DFT results

* hexagonal WC in #187, ε_biax = +0.75% in the (11-20) plane: HSE volume 10 Å³/atom; vs observed: unstrained WC (P-6m2): volume 10.38 Å³/atom (300 K, diffraction)
* NiGeO2 in #1, at a pressure of 2 GPa: GGA-PBEsol volume 10 Å³/atom
* IrInS4 in #10: r²SCAN volume 19 Å³/atom
* K3Ag2AuAs2 in #13: GGA-PBEsol volume 27 Å³/atom